compound & symmetry & system & measured & method & remark & result \\
\hline
zinc-blende InSb & - & ε = +2% along [001], all other strain components zero & - & PBE+D3(BJ) & - & energy relative to the unstrained cell 2.477 meV/atom; uniaxial stress, positive in tension 1.149 GPa \\
cubic BaZrO3 & Pm-3m & +1.5% biaxial strain in the (001) plane & unstrained BaZrO3 (cubic perovskite, Pm-3m): highest zone-centre phonon = 516 cm⁻¹ (single crystal, infrared reflectivity with Kramers-Kronig analysis) & MACE-MPA-0 (machine-learned potential) & without LO-TO splitting & top optical phonon 487 cm-1 \\
hexagonal MoReSe$_{4}$ & P-6m2 & - & - & PBE+D3(BJ) & - & energy of formation -0.4 eV/atom \\
rhombohedral YIn$_{2}$AlO$_{6}$ & R3 & lattice parameters set to ScIn$_{2}$AlO$_{6}$ values & - & PBE & - & mean electron mass 0.33 m_e \\
SnS & - & ultrathin sheet, uniaxial ε = +0.8% along the shortest lattice translation & - & HSE06 & - & calculated band gap 1.9 eV \\
trigonal GaAlN$_{2}$ & P3m1 & - & - & PBEsol & - & elastic constant C33 383.3 GPa; elastic constant C44 97.57 GPa; Poisson's ratio (Hill average) 0.258; Vickers hardness (empirical estimate) 17.06 GPa; longitudinal speed of sound in a polycrystal 8.552 km/s; transverse speed of sound in a polycrystal 4.881 km/s \\
monoclinic MoTeC$_{2}$Se$_{2}$ & P2/m & - & - & LDA & - & density 5.565 g/cm³; mean distance to the nearest neighbour 2.148 Å; lattice constant a 6.292 Å; lattice constant b 2.865 Å; lattice constant c 7.004 Å; β of the conventional cell 106.6 ° \\
rhombohedral Zn$_{2}$GaIn$_{3}$O$_{8}$ & R-3m & - & - & PBEsol & - & calculated band gap 1.4 eV \\
orthorhombic ZrW$_{2}$TiSi$_{4}$ & Pmm2 & - & - & LAK & doubtful: it includes the strain energy of another functional's geometry & energy of formation -0.1 eV/atom \\
trigonal Zn$_{4}$S$_{3}$Se & P3m1 & - & - & SevenNet-l3i5 (machine-learned potential) & - & energy of formation -0.8 eV/atom \\
rhombohedral GeSi$_{4}$ & R3m & - & - & LDA & - & hole mass (harmonic mean over directions) 0.192 m_e \\
monoclinic W$_{2}$Mo$_{2}$S$_{5}$Se$_{3}$ & Cm & sheared by +4.5% between the [001] and [010] axes & - & GFN1-xTB (tight binding) & - & hole mass (harmonic mean over directions) 1.018 m_e; energy relative to the unstrained cell 7.725 meV/atom; shear stress 3.058 GPa \\
Fe3Co3Pb2C2 & Pmmm & +1% biaxial strain in the (100) plane & - & PBEsol & - & lattice constant a 3.823 Å; lattice constant b 3.902 Å; lattice constant c 7.812 Å; density 11.15 g/cm³; mean distance to the nearest neighbour 2.089 Å; shortest distance from Fe to its first shell of neighbours 1.911 Å \\
rhombohedral Hf$_{2}$Zr$_{2}$GeO$_{10}$ & R-3m & - & - & r²SCAN & - & calculated smallest direct gap 2.965 eV \\
Sn3C2 & Imm2 & - & - & LDA & doubtful: it includes the strain energy of another functional's geometry & energy of formation 0.9 eV/atom \\
rhombohedral TiHfCN & R3m & - & - & PBEsol & - & volume 11 Å³/atom \\